Within PBEsol, ordered Mg₀.₅Zn₀.₅Se in Cmmm, No. 65 ((1,1) superlattice) is found to have a volume of 25.5 A^3/atom.
Pu2Ir3Rh3B4 in P6/mmm (2 + 2 superlattice) was studied in PET-OMat-S (machine-learned potential), where its volume equals 13.4 A^3/atom.
When Y (P63/mmc) is measured, the volume is 33.18 Å³/atom (diffraction). hexagonal close-packed yttrium was studied in r2SCAN, where its volume equals 33.5 A^3/atom.
Measurements on W (Im-3m) find a volume of 15.85 Å³/atom (298 K, diffraction). Within WC, bcc wolfram is found to have a volume of 15.8 A^3/atom.
Mg₂NiAl in P6₃/mmc, No. 194 was studied in PBEsol, where its volume equals 16.5 A^3/atom.
Within MACE-MPA-0 (machine-learned potential), Zr₂SnPt in C2/m, No. 12 ((4,4) superlattice) is found to have a volume of 21.4 A^3/atom.
SrAgBiS3 in P21/m was studied in HSE06, where its volume equals 24.8 A^3/atom.
Within PET-OMat-S (machine-learned potential), Fe₃Co₃Pt₂ in P2₁/m, No. 11 ((2,2) superlattice) is found to have a volume of 11.6 A^3/atom.